{"formula": "cubic Y₂Mn₂O₇", "sg": "Fd3̄m", "xc": "HSE06 hybrid DFT", "calculated least direct gap [eV]": 2.71}
{"formula": "tetragonal CaPtGa₃", "sg": "I4mm", "xc": "r2SCAN meta-GGA", "density [g/cm³]": 7.65, "energy above competing phases [meV/atom]": 26, "cohesive energy [eV/atom]": 3.98, "states at Fermi level [per eV per atom]": 0.37}
{"formula": "hexagonal Zn₂Ti₃O₈", "sg": "P6₃mc", "case": "gap: HSE06, wavelength: 450, thickness: 500", "xc": "r²SCAN with independent particles and HSE06's gap, at 450 nm", "refractive index at 450 nm, if that lies below the direct gap": 2.329, "birefringence at 450 nm, if that lies below the direct gap": 0.237}
{"formula": "hexagonal CaLa₂Cu₆", "sg": "P6/mmm", "xc": "r2SCAN meta-GGA", "calculated band gap [eV]": 0.00}
{"formula": "K2PdSe2", "sg": "Immm", "xc": "r²SCAN+rVV10", "lattice thermal conductivity in its best direction at 300 K by the Boltzmann equation in r2SCAN [W/(m K)]": 5.12}
{"formula": "orthorhombic LaSnBi", "sg": "Cmcm", "case": "(131) slab", "xc": "r²SCAN+rVV10", "work function [eV]": 3.77}
{"formula": "orthorhombic Sr₄Pt₃Ag", "sg": "Pmm2", "xc": "Eliashberg theory (on r²SCAN's linear response, with PBEsol's spin-orbit correction)", "Sommerfeld coefficient γ in r2SCAN, with any correction for spin-orbit coupling [mJ/(mol K²)]": 5.74, "superconducting temperature by anisotropic Eliashberg theory in r2SCAN, with any correction for spin-orbit coupling [K]": 0.0, "electron-phonon coupling λ": 0.125, "superconducting temperature by isotropic Eliashberg theory in r2SCAN, with any correction for spin-orbit coupling [K]": 0.0, "product of λ and the phonons' mean square energy in r2SCAN, with any correction for spin-orbit coupling [meV²]": 14, "logarithmic mean energy of the phonons that couple [meV]": 8.9}
{"formula": "W5N6", "sg": "P63/mcm", "xc": "r2SCAN meta-GGA", "energy of formation [eV per atom]": -0.35}
{"formula": "monoclinic KNO₂", "sg": "Cm", "xc": "rev-vdW-DF2", "volume [Å³ per atom]": 18.3, "lab value": "volume 18.41 Å³/atom (diffraction)"}
{"formula": "β-TaON", "sg": "P21/c", "case": "(112) surface", "xc": "r2SCAN meta-GGA", "surface energy [J/m²]": 1.69}
{"formula": "monoclinic BaSe₂S", "sg": "P2₁", "case": "temperature: 300", "xc": "derived from AMSET without the carriers' screening of phonons (r²SCAN's bands fitted to HSE06's, with spin-orbit coupling), and from the phonons' Boltzmann equation (r²SCAN)", "peak figure of merit with electrons at 900 K for the lattice scaled from 300 K": 0.764}
{"formula": "trigonal YCuTe₂", "sg": "P3m1", "xc": "r2SCAN meta-GGA", "shear modulus [GPa]": 26, "Young's modulus [GPa]": 68}
{"formula": "orthorhombic ZrNb₂C₂", "sg": "Immm", "xc": "r2SCAN meta-GGA", "phonon-limited resistivity at 300 K along the best direction in r2SCAN, with any correction for spin-orbit coupling [μΩ cm]": 12.03}
{"formula": "Gd4Ga2O9", "sg": "P21/c", "xc": "HSE06 hybrid DFT", "calculated least direct gap [eV]": 5.23}
{"formula": "orthorhombic Ba₂SiO₄", "sg": "Pnma", "xc": "DD-r²SCANH with spin-orbit coupling", "excess of the least direct gap over the band gap by DD-r2SCANH [eV]": 0.02}
{"formula": "monoclinic V₃O₂Te₄", "sg": "C2/m", "xc": "r2SCAN meta-GGA", "energy of formation [eV per atom]": -1.12}
{"formula": "orthorhombic Ga₄P₃N", "sg": "Amm2", "xc": "r²SCAN+rVV10", "shear modulus [GPa]": 61, "Young's modulus [GPa]": 152}
{"formula": "alpha-AgGaO₂", "sg": "R3̄m", "xc": "r2SCAN meta-GGA", "lattice thermal conductivity along a at 300 K by the Boltzmann equation in r2SCAN [W/(m K)]": 20.37, "lattice thermal conductivity along b at 300 K by the Boltzmann equation in r2SCAN [W/(m K)]": 20.37, "lattice thermal conductivity along c at 300 K by the Boltzmann equation in r2SCAN [W/(m K)]": 28.86, "free path beyond which half of the heat is carried at 300 K by the Boltzmann equation in r2SCAN [nm]": 42.4, "mean lattice thermal conductivity with one isotope of each element at 300 K by the Boltzmann equation in r2SCAN [W/(m K)]": 23.51, "share of the heat-carrying phonons' scattering that is by four-phonon collisions at 300 K by the Boltzmann equation in r2SCAN [%]": 13.7}
{"formula": "tetragonal ordered AgIn₀.₅Ga₀.₅Te₂", "sg": "I4̄", "case": "temperature: 300, mass of: Ag, mass: 63.5", "xc": "Boltzmann equation in r²SCAN+rVV10, with Ag's mass set to 63.5", "share of the lattice thermal conductivity that is tunnelling between modes at 300 K by the Boltzmann equation in r2SCAN, with one element's mass changed [%]": 5.12, "share of the heat-carrying phonons' scattering that is by four-phonon collisions at 300 K by the Boltzmann equation in r2SCAN, with one element's mass changed [%]": 28.0, "free path beyond which half of the heat is carried at 300 K by the Boltzmann equation in r2SCAN, with one element's mass changed [nm]": 47.7, "lattice thermal conductivity along a at 300 K by the Boltzmann equation in r2SCAN, with one element's mass changed [W/(m K)]": 1.89, "lattice thermal conductivity along b at 300 K by the Boltzmann equation in r2SCAN, with one element's mass changed [W/(m K)]": 1.89, "lattice thermal conductivity along c at 300 K by the Boltzmann equation in r2SCAN, with one element's mass changed [W/(m K)]": 1.74}
{"formula": "tetragonal La₄Bi₂O", "sg": "I4/mmm", "xc": "r²SCAN+rVV10", "shear modulus [GPa]": 30, "Young's modulus [GPa]": 78}
{"formula": "AgMg2AlS4", "sg": "Pmn21", "xc": "HSE06 hybrid DFT", "net moment [μB per atom]": 0.00}
{"formula": "monoclinic BaMgScF₇", "sg": "P2₁/c", "case": "(121̄) slab", "xc": "r²SCAN+U", "surface energy [J/m²]": 0.55}
{"formula": "normal spinel MgAl₂O₄", "case": "temperature: 300", "xc": "Boltzmann equation in the hybrid HSE06", "mean lattice thermal conductivity at 300 K by the Boltzmann equation in HSE06 [W/(m K)]": 36.10, "lattice thermal conductivity in its worst direction at 300 K by the Boltzmann equation in HSE06 [W/(m K)]": 36.10, "ratio of the best direction's lattice thermal conductivity to the worst's at 300 K by the Boltzmann equation in HSE06": 1.00, "mean width of the phonons, as a share of their frequency, at 300 K by the Boltzmann equation in HSE06 [%]": 0.79, "share of the lattice thermal conductivity that is tunnelling between modes at 300 K by the Boltzmann equation in HSE06 [%]": 3.47, "lab value": "thermal conductivity 15 W/(m K) (ceramic)"}
{"formula": "rhombohedral Ga₃O₃N", "sg": "R3̄m", "xc": "G0W0@r²SCAN (with r²SCAN's spin-orbit coupling added)", "calculated least direct gap by G0W0 with spin-orbit coupling [eV]": 3.93, "calculated excess of the least direct gap over the band gap by G0W0 with spin-orbit coupling [eV]": 0.00}
{"formula": "orthorhombic CaRhSi₂", "sg": "Cmcm", "xc": "r2SCAN meta-GGA", "volume [Å³ per atom]": 18.1}
{"formula": "dolomite-type BaTi(BO₃)₂", "case": "start: r²SCAN", "xc": "G0W0@r²SCAN", "least direct gap by G0W0 from r2SCAN [eV]": 5.06, "excess of the least direct gap over the band gap by G0W0 from r2SCAN [eV]": 0.00}
{"formula": "Ag2InGaTe2Se2", "sg": "C2", "case": "wavelength: 450, thickness: 2000, diameter: 20, bias: 3, gap: HSE06, bands: semilocal", "xc": "AMSET (on r²SCAN's bands)", "mobility of electrons in the photodiode [cm²/(V s)]": 1136.9, "mobility of holes in the photodiode [cm²/(V s)]": 56.6}
{"formula": "Sc3MgAu4", "sg": "R-3m", "case": "(10-10) surface", "xc": "r2SCAN meta-GGA", "surface energy [J/m²]": 1.30}
{"formula": "orthorhombic LaBiF₆", "sg": "Amm2", "xc": "r2SCAN meta-GGA", "calculated least direct gap [eV]": 5.73}
{"formula": "Nd4Rh2Hg5", "sg": "P2/m", "case": "(30-1) surface", "xc": "r2SCAN meta-GGA", "surface energy [J/m²]": 0.83}
{"formula": "orthorhombic Th₂Ge₃Sb", "sg": "Cmmm", "xc": "the Boltzmann equation for a metal (on r²SCAN's electron-phonon coupling, with PBEsol's spin-orbit correction)", "mean free path of electrons at 300 K in r2SCAN, with any correction for spin-orbit coupling [nm]": 8.4, "phonon-limited resistivity at 300 K in r2SCAN, with any correction for spin-orbit coupling [μΩ cm]": 28.74, "resistivity at 300 K of a square wire 8 nm wide in r2SCAN, with any correction for spin-orbit coupling [μΩ cm]": 39.8, "Drude lifetime of the electrons at 300 K in r2SCAN, with any correction for spin-orbit coupling [fs]": 12.0, "ratio of the highest to the lowest resistivity by direction": 3.09, "phonon-limited resistivity at 300 K along the best direction [μΩ cm]": 21.84}
{"formula": "rhombohedral TeO₃", "sg": "R3̄c", "case": "temperature: 300", "xc": "r²SCAN+rVV10", "lattice thermal conductivity along c at 300 K by the Boltzmann equation in r2SCAN [W/(m K)]": 84.42}